Calculated properties

Ce3Rh2 (R-3) by r²SCAN => largest on-site spin moment (sphere-integrated) 0.90 Bohr magnetons
Cd5MnBr12 (C2/m) by r2SCAN+U+rVV10 => largest on-site spin moment (sphere-integrated) 4.57 Bohr magnetons
CoAuAl2 (P4/mmm) by r²SCAN => largest on-site spin moment (sphere-integrated) 1.14 Bohr magnetons
Sr2CuO2F2 (I4/mmm) by r2SCAN+U => largest on-site spin moment (sphere-integrated) 0.58 Bohr magnetons
ZrTi3Nb3 (P21/m) by r²SCAN => largest on-site spin moment (sphere-integrated) 0.58 Bohr magnetons
W2FeB2 (P4/mbm) by r²SCAN => largest on-site spin moment (sphere-integrated) 2.39 Bohr magnetons, energy of the lowest competing magnetic order relative to the lowest altermagnetic order -20 meV per magnetic atom
Cs2LiMoF6 (Fm-3m) by r2SCAN+U => largest on-site spin moment (sphere-integrated) 1.77 Bohr magnetons
Na3Sr2OsO6 (C2/m) by r²SCAN => largest on-site spin moment (sphere-integrated) 1.44 Bohr magnetons
Ba2SrCu3O6 (P4/mmm) by r2SCAN+U => largest on-site spin moment (sphere-integrated) 0.48 Bohr magnetons
MnF2 (P42/nmc) by r2SCAN+U => largest on-site spin moment (sphere-integrated) 4.31 Bohr magnetons [experimental value: MnF2 (P42/mnm): ordered moment 5.12 μB (for Mn, neutron powder diffraction)]
CoRhIr (P3m1) by r²SCAN => largest on-site spin moment (sphere-integrated) 2.10 Bohr magnetons
C7H6CuMo2N4O7 (P-1) by r2SCAN+rVV10 => largest on-site spin moment (sphere-integrated) 0.64 Bohr magnetons